We ran DFT (r2SCAN) on Cr3Pd7 (C2/m) (spins ferromagnetic) and found that its magnetic moment per atom is 1.08 μB per atom.
We ran GAM on cubic Ru4FeZr (F-43m, #216) and found that its magnetic moment per atom is 0.95 μB per atom.
When cubic MgAu2Gd (Fm-3m, #225) is calculated with DFT (PBEsol), the magnetic moment per atom is 1.79 μB per atom.
When rhombohedral AuNi2Fe (R-3m, #166) (+1.5% (0001) biaxial strain) is calculated with OFR2, the magnetic moment per atom is 1.07 μB per atom.
When tetragonal Pd6MnSc (P4/mmm, #123) is calculated with DFT-LDA, the magnetic moment per atom is 0.49 μB per atom.
We ran r2SCAN+rVV10 on NiPd4In (Cmmm) (at 1.5 GPa) and found that its magnetic moment per atom is 0.19 μB per atom.
When orthorhombic MnCd3S3Se (Amm2, #38) is calculated with hybrid DFT (HSE06), the magnetic moment per atom is 0.62 μB per atom.
We ran HISS on cubic plutonium monosilicide (Pm-3m, #221) and found that its magnetic moment per atom is 2.35 μB per atom. When PuSi (Pnma) is measured, the saturation moment per atom is 0.165 μB (saturation magnetisation).